Simulation summary

## 2H-stannic sulfide
HSE06@PBE results
calculated electronic band gap: 2.03 eV
observed: band gap = 2.22 eV (CdI2 type, single crystal, 300 K, indirect, allowed transitions, optical absorption)

## CuPd2Sb (P3m1)
r2SCAN results
calculated electronic band gap: 0.00 eV

## ZrO2 (P42/nmc), +2% uniaxial strain along [110]
HSE06@PBE results
calculated electronic band gap: 5.89 eV
observed: unstrained ZrO2 (tetragonal, P42/nmc): band gap = 5.8 eV

## MgZn2O3 (P3m1), +1.5% uniaxial strain along [0001], other dimensions held
PBE0 results
calculated electronic band gap: 3.63 eV
observed: MgZn2O3 (alloy, P63mc): band gap = 3.99 eV (film, optical transmission)

## B2 YIr (Pm-3m)
LDA (VWN) results
calculated electronic band gap: 0.00 eV

## AlGaN2 (R3m), +1.6% biaxial (0001) strain at constant perpendicular cell length
r2SCAN results
calculated electronic band gap: 3.00 eV

## GaAl2P2Sb (P3m1), +2% uniaxial strain along [0001]
HSE06@PBE results
calculated electronic band gap: 0.69 eV

## MgLi2O2 (P-3m1)
HSE06 results
calculated electronic band gap: 6.97 eV

## GaN2Sc (P3m1)
HSEsol results
calculated electronic band gap: 3.44 eV

## rock-salt magnesium monosulfide
GW (G0W0 from PBE) results
calculated electronic band gap: 4.27 eV

## OsTi (Pm-3m), lattice fixed to that of HfOs
LDA results
calculated electronic band gap: 0.00 eV
observed: unstrained OsTi (B2, Pm-3m): band gap = 0 eV (a metal, no gap)

## MoWSi4 (Cmmm)
PBE results
calculated electronic band gap: 0.00 eV

## rock-salt zinc monoxide (Fm-3m), 3 GPa
HSE06@PBE results
calculated electronic band gap: 2.82 eV
observed: ZnO (phase not stated) at ambient pressure: band gap = 3.44 eV (direct, extrapolated to 0 K)

## rock-salt barium monoselenide (Fm-3m), (001) plane strained biaxially by +1%
GW (G0W0 from PBE) results
calculated electronic band gap: 3.03 eV
observed: unstrained BaSe (Fm-3m): band gap = 3.7 eV

## half-Heusler LiMgP (F-43m)
B3LYP results
calculated electronic band gap: 2.87 eV
observed: optical gap = 2.43 eV (taken as a direct gap, at an unstated temperature)

## AlMoNiRu (P4mm)
LDA results
calculated electronic band gap: 0.00 eV